Calculated properties

Compound	Space group	Case	Theory	Cell volume per atom [Å3/atom]	experiment
Mn3Co4Pb	P4/mmm	-	SOGGA	12.3	-
Hf$_3$Mn$_2$Ag	P4/mmm	at 5 GPa	LDA	15.6	-
Li2Sc2SiS6	Cc	-	r2SCAN	21.7	-
SnSe	P-6m2	-	HSE06	27.2	SnSe (Fm-3m): volume 27.27 Å³/atom (diffraction)
Ba$_4$Pt	Pm-3m	-	HISS	53.2	-
cubic perovskite CsMgF$_3$	-	started as Pm-3m	AFQMC	14.7	-
Sr$_2$TeSe$_2$	I4/mmm	at 4 GPa	PBEsol	27.1	-
LiNaBi$_2$Te$_4$	Cmmm	-	SevenNet-l3i5 (machine-learned potential)	31.4	-